First-principles data

hybrid DFT (HSE06) run on tetragonal Sr2Sc2O5 (P4/mmm), ε = -3% along [100], all other strain components zero finished: calculated direct band gap = 3.548 eV, strain energy E_s = 7.533 meV per atom, uniaxial stress (tension positive) = -5.144 GPa
PET-MAD-S 1.6 (machine-learned potential) run on triclinic Ag5Sn2 (P-1), -0.8% equibiaxial strain in (010) finished: atomic volume = 19.4 Å³ per atom
DFT (PBEsol) run on Pd8Ge (I4/mmm) finished: atomic volume = 14.5 Å³ per atom
DFT (r2SCAN) run on orthorhombic Cr2B3 (Cmcm), -1% [010] uniaxial strain finished: electronic density of states near the Fermi level (within about 0.2 eV) = 0.599 states/eV per atom, strain energy E_s = 1.487 meV per atom, uniaxial stress (tension positive) = -5.779 GPa
PBEsol+DMFT run on cubic Cs2AgRhCl6 (Fm-3m) finished: maximum long-time d-shell magnetic moment in the paramagnetic phase = 0.000 μ_B, maximum equal-time d-shell moment = 1.097 μ_B
DFT (r2SCAN) run on α-TiCr2, +1.2% [111] uniaxial strain finished: atomic volume = 13.2 Å³ per atom [measured: unstrained TiCr2 (P63/mmc): volume = 14.05 Å³/atom (diffraction)]
DFT (PBEsol) run on rhombohedral BaMgAgGa (R3m), +3.6% [0001] uniaxial strain finished: atomic volume = 28.1 Å³ per atom
DFT (r2SCAN) run on Fe3In4 (C2/m), at 4 GPa finished: calculated electronic band gap = 0.00 eV
r2SCAN+rVV10 run on monoclinic CdSn2O2Cl2 (C2/m) finished: volumetric mass density = 5.091 g/cm^3, ⟨d_NN⟩ = 2.319 Å, cell parameter a = 12.55 Å, b-axis lattice constant = 3.650 Å, length of lattice vector c = 7.993 Å, lattice parameter β (conventional cell) = 126.2 deg
hybrid DFT (HSE06) run on rhombohedral Pb4SnSe4Te (R3m) finished: calculated electronic band gap = 0.51 eV [measured: Pb4SnSe4Te (alloy, Fm-3m): band gap = 0.14 eV (300 K, handbook value)]
DFT-LDA run on rhombohedral HfZr2S3Se3 (R3) finished: hole conductivity effective mass (directional harmonic mean) = 0.282 m_e
evGW0@PBEsol run on Cu2ZnCdGa2S6 (P1), +2.4% biaxial strain in the (001) plane finished: calculated electronic band gap = 1.13 eV
rVV10 run on monoclinic C12H14N4O2 (P2_1/c), P = 4.5 GPa finished: calculated electronic band gap = 2.87 eV
r2SCAN+rVV10 run on hexagonal BSe (boron monoselenide) (P6_3/mmc) finished: speed of sound (longitudinal, polycrystalline) = 6.377 km s⁻¹, polycrystalline transverse sound velocity = 3.995 km s⁻¹, elastic-constant Debye temperature T_D = 552.5 K
DFT (r2SCAN) run on trigonal Ir3AgCu2 (P3m1) finished: cell parameter a = 2.704 Å, length of lattice vector c = 13.24 Å, volumetric mass density = 16.07 g/cm^3, ⟨d_NN⟩ = 2.609 Å, minimum first-shell coordination distance d_min of Cu = 2.506 Å, longest Cu bond length in the first coordination shell = 2.704 Å
DFT (r2SCAN) run on monoclinic Y4SnTe4 (C2/m), -1.5% equibiaxial strain in (100) finished: longest Y bond length in the first coordination shell = 3.144 Å, out-of-plane strain normal to (100) = 1.094 %
DFT-LDA run on monoclinic ordered Ga0.375Al0.625As (Cm), 58% unlike-species pairs, Cm ordering finished: calculated direct band gap = 0.977 eV
rev-vdW-DF2 run on Bi4Sb2S9 (Cm) finished: hole conductivity effective mass (directional harmonic mean) = 0.428 m_e
DFT (r2SCAN) run on monoclinic Ag2TiS3 (Cc) finished: enthalpy of formation = -0.78 eV atom⁻¹
WC run on orthorhombic MoPd4Ag (Pmmm), +1.2% equibiaxial strain in (010) finished: electronic density of states near the Fermi level (within about 0.2 eV) = 0.600 states/eV per atom
MS0 run on rhombohedral AgSbO2 (R-3m) finished: calculated electronic band gap = 0.00 eV
MACE-MPA-0 (machine-learned potential) run on monoclinic Na2GaI3 (C2/c) finished: enthalpy of formation = -1.09 eV atom⁻¹
SCAN0 run on triclinic C12H4P2Se2 (P-1) finished: calculated direct band gap = 2.005 eV
LAK run on monoclinic Ga2SeSTe (Cc) finished: electron effective mass = 0.43 m_e